InAlO3 (R3c), (11-20) facet, 7.8 Å thick layer by r2SCAN => electron affinity 4.4 eV
SrCo2As2 (I4/mmm) by PBE => lattice constant a 3.978 Å, lattice constant c 11.61 Å [observed: a = 3.955 Å (single crystal, single-crystal XRD)]
Sc3In2N5 (C2/m), point defect Ti_Sc (site 1 of 2), 1 in every 9 substituted by optB88-vdW (remark: doubtful: it includes the strain energy of another functional's geometry) => substitution energy 1.6 eV
In2AlP2As (P3m1), (11-20) facet, 6.2 Å thick layer by PBE => mean distance to the nearest neighbour 2.477 Å, distance between the film's outermost nuclei 4.953 Å, shortest distance between two atoms 2.334 Å
SrCaSi (Pnma), point defect As_Si, doped with 25% arsenic by WC (remark: doubtful) => net spin moment of the cell 0.234 μB, largest spin moment on one atom 0.011 μB
InSb2S4Cl (C2/m) by r2SCAN+D3(BJ) => mean spacing of the layers 5.715 Å
GeSn2N4 (Pm), C substituting for N (site 8 of 8), 1 in 16 by LDA => net spin moment of the cell 1 μB, largest spin moment on one atom 0.747 μB
HfZrGeSiO8 (I-4) by PBE => mean electron mass 1.56 electron masses